First-principles data

r2SCAN+U run on FeNbBr6 in No. 2 (remark: the magnetic order is undecided) finished: net magnetic moment = 0.38 μB/atom
a fit to the RPA's screening (on r2SCAN's bands) run on CsRbAg2H4 in No. 82 finished: inverse range of the screening = 1.20 Å⁻¹
r2SCAN+U run on RbCoF4 in No. 123 (remark: the crystal is unstable) finished: energy to give off F2 = 3.34 eV per molecule
r²SCAN run on CdTi2S4 in Fd-3m finished: density = 3.90 g/cm³, energy above competing phases = 57 meV/atom, cohesive energy = 4.53 eV/atom, states at Fermi level = 0.62 per eV per atom
r2SCAN+U run on Li2FeF4 in C2 (remark: the magnetic order is undecided) finished: largest atomic moment = 3.45 μB, magnetisation = 0.62 T
PBE+U run on CrPu2VO6 in No. 14 finished: largest atomic moment = 4.23 μB, magnetisation = 0.89 T, size of the spin polarisation at Fermi level = 100 %, lead of parallel spins over the best other order = -34 meV per magnetic atom
r²SCAN run on CuFeO(PO4) in No. 15 finished: volume = 11.0 Å³/atom; vs observed: CuFeO(PO4) (Pnma): volume = 10.77 Å³/atom (diffraction)
r²SCAN run on Sc3Pt2 in No. 148 finished: density = 8.64 g/cm³, energy above competing phases = 42 meV/atom, cohesive energy = 5.80 eV/atom, states at Fermi level = 1.04 per eV per atom
r²SCAN run on NaLaTe2 in R-3m finished: net magnetic moment = 0.00 μB/atom
GGA-PBE run on BaRhTe in No. 194 finished: density = 6.99 g/cm³, energy above competing phases = 312 meV/atom, cohesive energy = 4.24 eV/atom, states at Fermi level = 1.01 per eV per atom
r²SCAN run on TbNi2Sb2 in No. 129 finished: density = 9.00 g/cm³, energy above competing phases = 93 meV/atom, states at Fermi level = 0.39 per eV per atom
r²SCAN run on PdAu2Ga6 in P-3m1 finished: volume = 18.4 Å³/atom
optB86b-vdW run on K2PdTe2 in Immm finished: calculated least direct gap = 1.07 eV
GGA-PBE run on TlFe3Te3 in No. 176 finished: calculated band gap = 0.00 eV
HSE run on Cs2AuInCl6 in Fm-3m finished: calculated band gap = 0.74 eV
r²SCAN run on NbCrGe in No. 189 finished: formation energy = -0.30 eV/atom